Simulation summary

crystal; symmetry; system; theory; remark; result; observed
Zr3AsTe3(001) surface; P2_1/m, #11; -; DFT-r2SCAN; -; molecular H2 adsorption energy (DFT, r2SCAN) -0.29 eV; -
MgAl2O4 spinel; -; -; the study of doping limits (r2SCAN, against HSE06's band edges); -; "n-type pinning energy below the CBM 1.14 eV; p-type doping limit above the VBM 2.44 eV; lower of the n-type and p-type doping limits 1.14 eV"; -
Ca3ZnNi4(SO4)8; C2/m; -; r2SCAN+U; -; "crystallographic density Dx 3.48 g/cm3; E_hull (compound itself excluded from the hull) 21 meV atom⁻¹"; -
Mg12Zn11GeSe24; Pm, #6; -; HSEsol; -; total magnetic moment per atom 0.0 μB/atom; -
CdSiP2(102) surface; I-42d, #122; -; r2SCAN+rVV10; -; surface energy γ 1.0 J/m2; -
NaHf3N4; P63/mmc; -; DFT-r2SCAN; -; total magnetic moment per atom 0.0 μB/atom; -
Mg3Rh3Sn; R-3m, #166; -; DFT-r2SCAN; -; "crystallographic density Dx 6.97 g/cm3; E_hull (compound itself excluded from the hull) 7 meV atom⁻¹; cohesion energy 4.11 eV/atom; density of states at the Fermi energy 0.15 per eV per atom"; -
FeZrF6; P-1, #2; -; r2SCAN+U; -; cell volume per atom 16 Å³/atom; -
Ba2Y3S6; C2/m, #12; -; a learned potential, on slabs that it relaxed and DFT didn't; -; "area-weighted surface energy of the Wulff shape (MLIP-relaxed slabs, no DFT relaxation) 0.64 J/m2; area fraction of the dominant facet family in the Wulff shape (MLIP-relaxed slabs, no DFT relaxation) 60 %; Wulff shape flatness (MLIP-relaxed slabs, no DFT relaxation) 1.038; elongation of the Wulff polyhedron based on surface slabs relaxed by a machine-learned force field instead of DFT 1; Wulff shape sphericity (MLIP-relaxed slabs, no DFT relaxation) 0.84"; -
ordered Sn0.5Ge0.25Si0.25; I-42d, #122; -; r2SCAN, harmonic; -; "frequency of the lowest-lying optic mode at the Brillouin-zone centre (r²SCAN, imaginary taken as negative) 63 cm⁻¹; highest zone-centre mode frequency from r²SCAN, neglecting LO–TO splitting 343 cm⁻¹; r2SCAN frequency of the softest cell-doubling mode (imaginary shown as negative) 50 cm⁻¹; r2SCAN most negative phonon frequency (0 if no imaginary modes) 0 cm⁻¹; highest phonon frequency calculated with r2SCAN 345 cm⁻¹; r2SCAN phonon frequency averaged over all modes 184 cm⁻¹"; -
Sc3Ni4Si4; Immm; -; DFT-r2SCAN; -; "shear modulus 102 GPa; elastic modulus 249 GPa"; -
fluorite-type CoSi2; -; lithium interstitial (Li_i); DFT-r2SCAN; -; "Li–host binding energy for a single guest atom 0.14 eV; insertion voltage for a single Li atom 0.14 V; relaxation volume of one Li interstitial 5.1 Å³; change in total magnetic moment of the cell on adding one Li atom 0.00 μB"; -
VMnP2; P-3m1; -; DFT-r2SCAN; -; "largest local moment 3.07 μB; spontaneous magnetization 0.00 T; absolute spin polarisation at the Fermi level 0.00 %; energy of the lowest non-ferromagnetic order relative to the ferromagnetic state -23 meV per magnetic atom"; -
Zn8TeSe7; F-43m; (211) surface; DFT-r2SCAN; may be polar; surface energy γ 0.7 J/m2; -
Cu2SiSe3; Cc, #9; -; HSEsol; -; formation energy from the elements -0.4 eV/atom; -
Ca2CdN2; I4/mmm; -; DFT-r2SCAN; -; formation energy from the elements -0.7 eV/atom; -
CsLuMgTe3; Cmcm, #63; -; DFT-r2SCAN; -; "crystallographic density Dx 5.28 g/cm3; E_hull (compound itself excluded from the hull) -4 meV atom⁻¹; cohesion energy 3.67 eV/atom"; -
Sc2ZrO; Cmmm, #65; -; DFT-r2SCAN; -; formation energy from the elements -1.6 eV/atom; -
MgV2O4; I41/amd; -; DFT-r2SCAN; -; formation energy from the elements -2.8 eV/atom; -
Ca2FeAlO5; Ima2, #46; -; DFT-r2SCAN; -; calculated energy gap 1.2 eV; -
Sc2ZrN(010) surface; Immm, #71; -; DFT-r2SCAN; -; surface energy γ 1.4 J/m2; -
Ba8Zn7SnAs8F8; I-4m2, #119; -; r2SCANh; -; cell volume per atom 22 Å³/atom; -
Hf2ZrN4; Pnma; -; r2SCAN+rVV10; -; cell volume per atom 12 Å³/atom; -
cristobalite-type BPO4; I-4; -; DFT-r2SCAN; -; cell volume per atom 11 Å³/atom; volume = 10.38 Å³/atom (diffraction)